r2SCAN run on Mg31O40RuZn8 (space group No. 123) finished: shear modulus μ = 120 GPa, Young's modulus = 293 GPa
r²SCAN+U run on O15PoW4 (space group No. 2) finished: shear modulus μ = 63 GPa, Young's modulus = 139 GPa
r2SCAN run on Be2S24Zn23 (space group No. 1) finished: shear modulus μ = 36 GPa, Young's modulus = 94 GPa
r2SCAN run on fluorite CeO2 finished: shear modulus μ = 78 GPa, Young's modulus = 206 GPa; vs experimental value: shear modulus = 82.7 GPa (cubic fluorite, ceramic, ultrasonic shear sound speed and XRD density), Young's modulus = 200 GPa (ceramic, 297 K)
r2SCAN run on orthorhombic O3SrTc finished: shear modulus μ = 80 GPa, Young's modulus = 210 GPa
r2SCAN run on Cu3PdRh4Sn8Zr8 (space group No. 81) finished: shear modulus μ = 57 GPa, Young's modulus = 149 GPa
r2SCAN run on double perovskite AlCa2NbO6 finished: shear modulus μ = 111 GPa, Young's modulus = 277 GPa
r²SCAN+rVV10 run on B5AsP4 (space group I-4) finished: shear modulus μ = 166 GPa, Young's modulus = 374 GPa
r2SCAN run on Ce2N3Zr (space group No. 164) finished: shear modulus μ = 109 GPa, Young's modulus = 268 GPa
r2SCAN run on Ba2ZnGa (space group P21/m) finished: shear modulus μ = 13 GPa, Young's modulus = 33 GPa
r2SCAN run on Co2FeSi3 (space group No. 65) finished: shear modulus μ = 89 GPa, Young's modulus = 238 GPa
r²SCAN+rVV10 run on Br10Ca5F10GaRb9 (space group No. 79) finished: shear modulus μ = 17 GPa, Young's modulus = 43 GPa
r²SCAN+rVV10 run on InS (space group R3m) finished: shear modulus μ = 18 GPa, Young's modulus = 45 GPa
PBEsol run on Cd2Os2Zr3 (space group No. 139) finished: shear modulus μ = 65 GPa, Young's modulus = 167 GPa
r2SCAN run on Co2GeV (space group No. 225) finished: shear modulus μ = 91 GPa, Young's modulus = 241 GPa
r²SCAN+rVV10 run on Cd7Sb2Te4 (space group C2/c) finished: shear modulus μ = 15 GPa, Young's modulus = 39 GPa
r²SCAN+rVV10 run on SnSr3Te4 (space group No. 160) finished: shear modulus μ = 19 GPa, Young's modulus = 48 GPa
r2SCAN run on Ni5PdTi2 (space group No. 156) finished: shear modulus μ = 100 GPa, Young's modulus = 259 GPa
r2SCAN run on W4ReSi10 (space group I4/m) finished: shear modulus μ = 189 GPa, Young's modulus = 448 GPa
r2SCAN run on Ti3Mo2Tc2 (space group I4/mmm) finished: shear modulus μ = 66 GPa, Young's modulus = 178 GPa
r²SCAN+rVV10 run on LiAlZr6I12 (space group R-3) finished: shear modulus μ = 19 GPa, Young's modulus = 47 GPa
r²SCAN+rVV10 run on MgScSi2Te6 (space group No. 146) finished: shear modulus μ = 11 GPa, Young's modulus = 30 GPa
r2SCAN run on C2Hf2N2NbY (space group No. 166) finished: shear modulus μ = 179 GPa, Young's modulus = 431 GPa
r²SCAN+rVV10 run on HfKO6TiY (space group No. 14) finished: shear modulus μ = 55 GPa, Young's modulus = 144 GPa
r²SCAN+rVV10 run on Ag2HgSe2SnTe2 (space group No. 5) finished: shear modulus μ = 12 GPa, Young's modulus = 33 GPa
r2SCAN run on C3Ce4N (space group No. 221) finished: shear modulus μ = 55 GPa, Young's modulus = 144 GPa
r2SCAN run on Bi2O6Sr (space group No. 162) finished: shear modulus μ = 38 GPa, Young's modulus = 98 GPa
r2SCAN run on Ba4O10Sn3 (space group No. 64) finished: shear modulus μ = 38 GPa, Young's modulus = 100 GPa
r2SCAN run on K2O6S3 (space group No. 62) finished: shear modulus μ = 9 GPa, Young's modulus = 22 GPa
r²SCAN+rVV10 run on CNb2Sn3 (space group No. 164) finished: shear modulus μ = 20 GPa, Young's modulus = 56 GPa
r2SCAN run on F12H12N3NaSn4 (space group No. 1) finished: shear modulus μ = 8 GPa, Young's modulus = 21 GPa
r2SCAN run on BPd3 (space group No. 62) finished: shear modulus μ = 56 GPa, Young's modulus = 153 GPa